Calculated properties

MgHfTa2O8 (C2, No. 5)
functional: DFT (LDA)
computed largest energy gap near the Fermi level: 3.717 eV
computed energy of the lowest unoccupied state relative to the highest occupied state: 3.717 eV

ScInGaAlS6 (R3, No. 146)
functional: hybrid DFT (HSE06)
computed largest energy gap near the Fermi level: 2.284 eV
computed energy of the lowest unoccupied state relative to the highest occupied state: 2.284 eV

4H-SiC, C-site N (site 2 of 2), -1% (0001) epitaxial strain, dopant fraction 1/16
functional: PBE0
computed largest energy gap near the Fermi level: 2.225 eV
computed energy of the lowest unoccupied state relative to the highest occupied state: 0.000 eV
lab value: undoped SiC (4H, P63mc): band gap = 3.26 eV (below 5 K)

ordered Sn0.25Ge0.5Si0.25O2 (C2, No. 5), Ge-site Al, 1-in-4 replacement
functional: PBE0@PBE
computed largest energy gap near the Fermi level: 3.994 eV
computed energy of the lowest unoccupied state relative to the highest occupied state: 1.389 eV
total spin moment per cell: 1 μ_B
maximum site-projected spin moment: 0.168 μ_B

InAlP2 (P3m1)
functional: DFT-PBEsol
computed largest energy gap near the Fermi level: 1.381 eV
computed energy of the lowest unoccupied state relative to the highest occupied state: 1.381 eV
lab value: Al0.5In0.5P (alloy, F-43m): smallest direct gap = 2.61 eV (film, 6e+17 carriers per cm³, p-type cladding layer in laser structure, photoreflectance)

ordered Ge0.5Si0.5O2 (Cmmm, No. 65), neutral Ge on the Si site, biaxially strained by -1.5% in the (001) plane (tetragonal {001}), cell of 24 atoms
functional: DFT (r2SCAN)
computed largest energy gap near the Fermi level: 3.861 eV
computed energy of the lowest unoccupied state relative to the highest occupied state: 3.861 eV

zinc blende GaN, N-site P, 1-in-27 replacement
functional: DFT (r2SCAN)
computed largest energy gap near the Fermi level: 1.726 eV
computed energy of the lowest unoccupied state relative to the highest occupied state: 1.726 eV
lab value: undoped GaN (zincblende, F-43m): band gap = 3.3 eV (0 K, direct)

CdS (R3m, No. 160), Cd-site Cu, -0.75% (111) epitaxial strain, dopant fraction 1/16
functional: DFT (r2SCAN)
computed largest energy gap near the Fermi level: 1.297 eV
computed energy of the lowest unoccupied state relative to the highest occupied state: 0.000 eV
lab value: undoped CdS (P63mc): band gap = 2.42 eV

ordered Ga1.5Al0.5NP (Cm, No. 8)
functional: r²SCAN+D4
computed largest energy gap near the Fermi level: 0.728 eV
computed energy of the lowest unoccupied state relative to the highest occupied state: 0.728 eV

W2MoS4Se2, W-site Fe (next to 6 S) in a sheet, 25% Fe-doped
functional: DFT-PBEsol
computed largest energy gap near the Fermi level: 0.504 eV
computed energy of the lowest unoccupied state relative to the highest occupied state: 0.000 eV

ordered Mg0.5Zn0.5O (P3m1, No. 156), +2.4% biaxial strain in the (0001) plane
functional: DFT-PBE
computed largest energy gap near the Fermi level: 1.691 eV
computed energy of the lowest unoccupied state relative to the highest occupied state: 1.691 eV
lab value: Mg0.5Zn0.5O (alloy): band gap = 4.5 eV (film, metastable solid solution)

Ga3ScAl2N6 (P31m, No. 157)
functional: hybrid DFT (HSE06)
computed largest energy gap near the Fermi level: 3.892 eV
computed energy of the lowest unoccupied state relative to the highest occupied state: 3.892 eV